Task: estimate the r2SCAN meta-GGA result for ordered InAs0.5P0.25Sb0.25 in P-42m, tetragonal.
Answer: volume per atom 29 Å³/atom

Task: estimate the DFT (PBEsol) result for niobium pentoxide in P2/m, monoclinic.
Answer: volume per atom 14 Å³/atom
Experimentally, Nb2O5 (C2/c) has a volume of 11.91 Å³/atom (diffraction).

Q: What does MACE-MPA-0 (machine-learned potential) give for CdCuSeSO8 in Cm?
A: The volume per atom is 13 Å³/atom.

Q: What does r2SCAN meta-GGA give for PbGe3Te4 in Cm, monoclinic?
A: The volume per atom is 30 Å³/atom.

Q: What does DFT (PBEsol) give for LaYAl2O6 in R32, rhombohedral?
A: The volume per atom is 11 Å³/atom.

Q: What does DFT (PBEsol) give for Ge3SSeTe in P3m1?
A: The volume per atom is 22 Å³/atom.

Q: What does PBE+D3(BJ) give for AgCuF4 in P21/c?
A: The volume per atom is 13 Å³/atom.

Task: estimate the DFT (PBEsol) result for ScAl2In3N6 in P2/m, monoclinic.
Answer: volume per atom 11 Å³/atom